First-principles data

Compound & Symmetry & Case & Theory & Result & measured \\
\hline
Al$_2$SiO$_5$ & Cmcm, No. 63 & - & r2SCAN+D3(BJ) & total (electronic + ionic) dielectric constant 11 & Al2SiO5 (sillimanite, Pnma): static permittivity 9.3 \\
InAuTe$_2$ & P$\bar{4}$m2, No. 115 & - & r²SCAN & mass density 7.060 g/cc; mean NN distance 2.761 angstrom; lattice parameter a 4.557 angstrom; lattice parameter c 6.421 angstrom; average nearest-neighbor distance at the 4-coordinate Au site 2.733 angstrom & - \\
Ga$_2$BrCl & Amm2, No. 38 & - & rVV10 & maximum zone-centre phonon frequency ω$_{max}$ of the modelled cell 292.2 1/cm; E$_{mix}$ (ref. GaCl and GaBr, both Cmcm) 2.756 meV atom⁻¹ & - \\
NaPbTlBr6 & P312 & - & DD-r2SCANH & computed band gap 2.6 eV & - \\
ScZrZn & P4/nmm & - & SevenNet-l3i5 (machine-learned potential) & min. optical phonon freq. at Γ (imag. as negative) 71.14 1/cm & - \\
powellite (calcium molybdate) & - & - & HSE & computed band gap 4.8 eV & band gap 4.5 eV (tetragonal scheelite, single crystal, optical absorption) \\
As$_2$S$_3$ (arsenic(III) sulfide) & Pnma, No. 62 & - & PET-OMat-S+D3(BJ) (machine-learned potential) & volume per atom 21 A^3/atom & As2S3 (P21/c): volume 23.38 Å³/atom (diffraction) \\
AlScN$_2$ & Amm2, No. 38 & - & GGA-PBEsol & E$_f$ -1.6 eV/atom & - \\
CuMoTi & P4/nmm, No. 129 & +1.5% biaxial strain in the (100) plane, other dimensions held & r²SCAN & ρ(300 K) 14 μΩ cm & - \\
In2GaAl2P5 & R3m & - & r2SCAN+D3(BJ)-ATM & computed band gap 1.5 eV & - \\
CaMnCl6 & C2 & - & LDA & maximum local spin moment 2.728 μB & - \\
LaSc2NC2 & P-3m1 & - & GGA-PBEsol & volume per atom 14 A^3/atom & - \\